DFT results

When ZnCa$_2$Ge (Fm-3m) is calculated with PET-OMat-S (machine-learned potential), the volume per atom is 24.4 Å^3/atom.
When Cs2UI6 (Fm-3m) is calculated with MS-B86bl (remark: doubtful), the mean density of states in a window of roughly ±0.2 eV centred on E$_F$ is 1.356 states/eV per atom and the degree of spin polarisation around E$_F$ is 100 %.
We ran HSEsol on Sn$_2$CuPd$_2$Ni$_3$ (Pm) (lattice fixed to that of Ni$_3$Au$_2$CuSn$_2$) and found that its mean density of states in a window of roughly ±0.2 eV centred on E$_F$ is 0.424 states/eV per atom.
We ran SG4 on aluminum telluride (I4$_1$md) (uniaxially strained by +2.4% along [110]) and found that its elastic strain energy is 0.753 meV atom⁻¹ and its uniaxial tensile stress (negative in compression) is 0.335 GPa.
We ran DFT-r2SCAN on Y$_4$SSe$_5$ (C2/m) and found that its ΔE$_f$ is -2.16 eV/atom.
We ran DFT-PBEsol on InGa3N3Sb (Cm) and found that its mean density of states in a window of roughly ±0.2 eV centred on E$_F$ is 0.176 states/eV per atom.
When Mo$_2$W (P-1) is calculated with PET-MAD-S 1.6 (machine-learned potential), the ΔE$_f$ is 0.00 eV/atom.
When Cu$_3$RuNb$_2$ (P6$_3$/mmc) is calculated with DFT-HSE06 (remark: without LO-TO splitting), the top zone-centre optical mode is 349 cm-1.
When MnLiK$_2$H$_6$ (P-3m1) is calculated with DFT-PBEsol, the magnetization M is 0.20 μB/atom.
When kesterite Cu$_2$CdGeSe$_4$ (I-4) is calculated with DFT-HSE06, the computed band gap E$_g$ is 1.07 eV. In the lab, Cu2CdGeSe4 (I-42m) shows a band gap of 1.14 eV (powder, external quantum efficiency edge).
When Cu$_2$Ni$_3$Co (P3m1) (uniaxial ε_[11-20] = +2.4%, ε$_⊥$ = 0) is calculated with mBEEF, the magnetization M is 0.63 μB/atom.
We ran optB86b-vdW on SnRu$_2$Zr (Fm-3m) and found that its computed band gap E$_g$ is 0.00 eV.
We ran DFT-HSE06 on CaTeSe2 (P4mm) (on the lattice of BaTeSe2) and found that its computed band gap E$_g$ is 0.00 eV.
When Cu5Al6 (Immm) is calculated with r2SCAN+rVV10, the ΔE$_f$ is -0.18 eV/atom.
We ran DFT-PBEsol on RuCoFeGe (P3m1) (P3m1 site ordering, fraction of unlike pairs = 67%) and found that its magnetization M is 1.16 μB/atom. Experiment gives RuCoFeGe (F-43m) a saturation moment per atom of 1.25 μB (5 K, isothermal magnetisation).
We ran PBEsol+DMFT on NiLaBaSbO$_6$ (Cm) and found that its largest paramagnetic-state d-shell local moment at long times is 1.870 Bohr magnetons and its maximum instantaneous local moment of a d shell is 1.907 Bohr magnetons.
We ran DFT-PBEsol on VTlF$_8$ (Amm2) and found that its average electron effective mass is 0.50 m_0.
When In$_4$Ni$_6$AgAu (P3m1) is calculated with DFT-PBEsol, the volume per atom is 14.7 Å^3/atom.
When C6H4F8N2O6 (P-1) is calculated with rVV10 (remark: doubtful), the hole eff. mass (directional harmonic avg.) is 8.553 m_0.
We ran DFT-r2SCAN on VNiSi (Pnma) (-1% biaxial strain in the (010) plane) and found that its volume per atom is 11.9 Å^3/atom.
We ran DFT-PBEsol on NaLi2Rh3Se6 (R-3) (remark: doubtful) and found that its static dielectric constant ε$_0$ is 22.6.
We ran DFT (LDA) on Ni$_4$Ca$_4$Si$_3$Ge (R3) and found that its mean density of states in a window of roughly ±0.4 eV centred on E$_F$ is 0.375 states/eV per atom.
We ran PET-OMat-S (machine-learned potential) on AuPt$_5$P (P4/mmm) and found that its polycrystalline shear modulus in the Voigt-Reuss-Hill approximation is 40.38 GPa, its VRH-averaged elastic modulus E is 113.7 GPa, its second-order elastic constant C$_{11}$ is 250.1 GPa, its second-order elastic constant C$_{12}$ is 221.7 GPa, its second-order elastic constant C$_{13}$ is 160.1 GPa and its second-order elastic constant C$_{33}$ is 265.2 GPa.
When Ti2ReSe2Te4 (P3m1) is calculated with DFT-PBEsol, the magnetization M is 0.02 μB/atom.
When Mn$_2$HfBa$_3$O$_9$ (P-3m1) is calculated with DFT-HSE06, the magnetization M is 0.00 μB/atom.
When C$_{10}$H$_{10}$Br$_2$N$_2$ (P-1) (1 GPa) is calculated with DFT (LDA), the hole eff. mass (directional harmonic avg.) is 2.857 m_0.
When AgNiRhCo (Cmm2) (lattice fixed to that of RuRhNiAg) is calculated with DFT-PBEsol, the magnetization M is 0.78 μB/atom.
When Ga$_2$In$_3$As$_3$Sb$_2$ (Imm2) (uniaxially strained by +3% along [010]) is calculated with MACE-MPA-0 (machine-learned potential), the volume per atom is 30.1 Å^3/atom.
When La8P4Se2S (C2/m) is calculated with MACE-MPA-0 (machine-learned potential), the volume per atom is 29.0 Å^3/atom.
When Ni$_4$AgPt$_3$ (P2/m) is calculated with PET-OMat-S (machine-learned potential) (remark: without LO-TO splitting), the top zone-centre optical mode is 267 cm-1.
We ran HSEsol on hexagonal tricobalt nitride (-0.8% biaxial strain parallel to (10-10)) and found that its magnetization M is 1.00 μB/atom.
When Y3Pt3Sn (Cmcm) is calculated with DFT-PBEsol, the mean density of states in a window of roughly ±0.4 eV centred on E$_F$ is 0.644 states/eV per atom, the polycrystalline shear modulus in the Voigt-Reuss-Hill approximation is 24.35 GPa, the VRH-averaged elastic modulus E is 67.94 GPa, the Hill-averaged Poisson ratio is 0.395, the longitudinal wave velocity of the polycrystalline aggregate is 3.640 km s⁻¹ and the v$_t$ (polycrystal) is 1.517 km s⁻¹.